[PBE] Al₂GaInP₄ (space group P3m1, #156): calculated electronic band gap = 1.17 eV
[PBE] CoTi (space group Pm-3m, #221) (remark: doubtful): spin polarization around the Fermi energy = 35.14 %
[PBE] CdAl₂ (space group I4/mmm, #139): mean density of states in a window of roughly ±0.2 eV centred on E_F = 0.376 states/eV per atom, Fermi velocity averaged over the Fermi surface = 13.48 10⁵ m/s
[PBE] ZrHfGe₂O₈ (space group I-4, #82) (remark: doubtful): hole effective mass m_h* harmonically averaged over directions = 1.484 m_e
[r2SCAN] lithium metaantimonate (LiSbO₃) (space group R-3, #148), (11-20) facet, d_slab = 7.8 Å: ⟨d_NN⟩ = 1.947 Å, slab thickness between the outermost nuclei = 7.266 Å, minimum nearest-neighbour distance = 1.863 Å
[LDA] HfSiC₂ (11-20) surface (space group P3m1, #156), d_slab = 6.7 Å: ionization potential = 4.07 eV
[PBE] In₂PAs (11-20) surface (space group R3m, #160), d_slab = 8.6 Å: electron affinity χ = 4.07 eV
[PET-OMat-S+D3(BJ) (machine-learned potential)] disilicon dinitride oxide (Si₂N₂O) (space group Cmc2₁, #36), (110) facet, d_slab = 9.4 Å: surface energy per unit area = 2.12 J/m^2
[PBEsol] rock-salt cadmium(II) sulfide: lattice parameter a = 5.397 Å, ρ = 6.104 g/cc, ⟨d_NN⟩ = 2.699 Å, average bond length from S to its 6 closest atoms = 2.699 Å [lab value: a = 5.464 Å (powder); CdS (phase not stated): density = 4.82 g/cm³ (single crystal, hexagonal, class 6mm)]
[PBE] chalcopyrite copper indium selenide (110) surface, d_slab = 4.1 Å: electron affinity χ = 4.08 eV [lab value: CuInSe2 (I-42d): electron affinity = 4.58 eV]
[r2SCAN] MoHfN₂ (11-20) surface (space group P-6m2, #187), d_slab = 4.5 Å: surface energy per unit area = 1.68 J/m^2
[MACE-MPA-0 (machine-learned potential)] indium gallium zinc oxide (InGaZnO₄) (space group R3m, #160), neutral Zn-on-Ga antisite defect (Zn_Ga), pure-element reservoirs, 28-atom supercell: E_f = 1.85 eV